* (110)-oriented SrCaSbI surface (P4/mmm, #123), 9.9 Å thick: HSE06+D4 calculated smallest direct gap 1.023 eV
* ordered Mg₀.₅Cd₀.₅S₀.₅Se₀.₅ (R3m, #160): HSE06 calculated smallest direct gap 2.768 eV
* (001)-oriented ordered Ge₀.₅Si₀.₅O₂ surface (P2₁, #4), 14.1 Å thick: HSE06@PBE calculated smallest direct gap 4.848 eV
* (112̄0)-oriented HfSiC₂ surface (P3m1, #156), 8.3 Å thick: HSE06@PBE calculated smallest direct gap 2.159 eV
* NbSe₂Br₂ (P1̄, #2), two-dimensional crystal, number of layers: 1: GLLB-SC calculated smallest direct gap 2.036 eV
* monoclinic KO3Cl (P21/m), (010) surface, 16.8 Å film: PBE+D3 calculated smallest direct gap 4.725 eV [observed: bulk KO3Cl (P21/m): band gap 8.0 eV (reflection and photoemission yield spectra)]
* (001)-oriented rock-salt burnt lime surface (Fm3̄m, #225), 11.9 Å thick: GGA-PBEsol calculated smallest direct gap 3.045 eV [observed: bulk CaO (NaCl structure, Fm-3m): smallest direct gap 6.88 eV (2 K, at X)]
* Pb2SeTe (R-3m): TPSS calculated smallest direct gap 0.702 eV [observed: PbSe0.5Te0.5 (alloy, Fm-3m): band gap 0.3 eV (300 K, optical gap)]
* TlI (Cmcm): HSE06@PBE calculated smallest direct gap 2.530 eV [observed: band gap 2.79 eV]
* GeSe₂ (germanium(IV) selenide) (Fdd2, #43), (100) slab, 6.9 Å thick: HSE06@PBE calculated smallest direct gap 1.805 eV [observed: bulk GeSe2 (P21/c): band gap 2.5 eV (crystalline)]
* (110)-oriented rutile hafnium(IV) oxide surface, 13.8 Å thick: HSE06 calculated smallest direct gap 5.476 eV [observed: bulk HfO2 (phase not stated): smallest direct gap 5.9 eV]
* hexagonal Na3Bi (P63/mmc), (0001) surface, 14.4 Å film: HSE06 calculated smallest direct gap 0.458 eV [observed: Na3Bi (P63/mmc): band gap 0.36 eV (film, 1 layer, 5 K, scanning tunnelling spectroscopy)]
* ordered Ga₀.₄Al₀.₆P (Cm, #8): HSE06@PBE calculated smallest direct gap 2.790 eV
* (100)-oriented ordered Hf₀.₅Zr₀.₅Se₂ surface (I4̄m2, #119), 10.5 Å thick: GGA-PBEsol calculated smallest direct gap 0.766 eV
* (101̄0)-oriented hexagonal diamond elemental silicon surface (P6₃/mmc, #194), film thickness: 10.0 Å, termination: H: BLYP calculated smallest direct gap 1.021 eV [observed: bulk Si (phase not stated): smallest direct gap 3.4 eV (4 K)]
* MgO (Fm-3m): LDA calculated smallest direct gap 5.037 eV [observed: band gap 8.0 eV (rock-salt, approximate value)]